Calculated properties

1. BaZrFe4P4 in C2/m, no. 12, biaxially strained by -1.6% in the (100) plane: PBE cell volume per atom 15 A^3/atom
2. ZrSnSe4 in I-4, no. 82, biaxially strained by +4.5% in the (110) plane, cell otherwise fixed: RPBE calculated VBM–CBM gap 0.8 eV
3. β-cristobalite SiO2 in I-42d, at 5 GPa: HSE06@PBE calculated smallest valence-to-conduction band gap at the same k-point 8.175 eV; vs experiment: SiO2 (P42/mnm) at ambient pressure: optical gap 8.75 eV (single crystal, 290 K, optical absorption threshold)
4. ScNbH2 in Pmmm, no. 47: LDA near-Fermi-level density of states (DOS, window half-width ≈ 0.2 eV) 0.486 states/eV per atom
5. InSbS3 in C2/m: PBE+D3(BJ) ρ 4.866 g/cm^3, mean distance to the closest neighbouring atom 2.630 Å, unit cell dimension a 17.94 Å, lattice constant b 3.838 Å, c-axis lattice parameter 6.649 Å, lattice parameter β (conventional cell) 97.15 deg
6. ordered VTa0.5Nb0.5O4 in C2/m, no. 12, +3% axial strain along [100] at fixed cross-section: PBE near-Fermi-level density of states (DOS, window half-width ≈ 0.4 eV) 0.503 states/eV per atom, spin polarisation near the Fermi level 87.99 %, largest local magnetic moment (spin contribution) 1.704 μ_B, E_strained − E_unstrained 7.583 meV atom⁻¹, axial stress under uniaxial loading (tensile positive) 7.676 GPa
7. BaSrHfSnO6 in Pmmm, no. 47, +1.6% axial strain along [010] at fixed cross-section: PBEsol electron effective mass m* 0.34 m₀
8. ordered Mg0.25Zn0.75O in Cm, no. 8, uniaxial strain ε = +1% along [001]: SevenNet-0 (machine-learned potential) E_strained − E_unstrained 0.435 meV atom⁻¹, axial stress under uniaxial loading (tensile positive) 1.139 GPa